DFT results

formula & space group & system & experimental value & functional & result \\
\hline
C2H12F6N6Ti & C2/m & at 2 GPa & - & r2SCAN+D3(BJ) & unit-cell parameter c 5.574 angstrom; mass density 2.004 g/cm^3; nearest-neighbor distance averaged over all atoms 1.242 angstrom; shortest F–neighbor distance in the first coordination shell 1.790 angstrom; longest F bond length in the first coordination shell 1.868 angstrom; volumetric strain -8.404 % \\
C$_{16}$H$_6$S$_6$ & C2/c, No. 15 & external pressure of 3 GPa & - & r2SCAN+D3(BJ) & m$_e$* 2.10 m₀ \\
magnesium mercury zinc telluride MgHg$_2$ZnTe$_4$ & P-4m2, No. 115 & - & - & HSE06 & E$_f$ -0.54 eV atom⁻¹ \\
LuTaO4 & Cmc21 & +3% uniaxial strain along [001] & - & GGA-PBEsol & calculated minimum vertical band gap 3.782 eV \\
Ag$_2$VPO$_6$ & C2/m, No. 12 & - & a = 12.431, b = 6.298, c = 6.3 Å (single crystal, single-crystal X-ray diffraction, on the paper's own axes) & HSE06 & cell parameter a 12.61 angstrom; b-axis lattice constant 6.258 angstrom; unit-cell parameter c 6.395 angstrom; mass density 5.184 g/cm^3; nearest-neighbor distance averaged over all atoms 1.704 angstrom; cell angle beta (conventional cell) 88.81 deg \\
CaSn$_2$Bi$_2$ intermetallic & R-3m, No. 166 & -3% equibiaxial strain in (10-10) & - & LDA & average volume per atom 29.4 Å^3/atom \\
Zr$_5$Cu$_2$In intermetallic & I4/mmm, No. 139 & - & - & GGA-PBEsol & N(E) within ~0.2 eV of E$_F$ 0.823 states/eV per atom \\
Ta$_2$TiMo$_5$ intermetallic & I4/mmm, No. 139 & - & - & r2SCAN+SOC & N(E) within ~0.2 eV of E$_F$ 0.687 states/eV per atom \\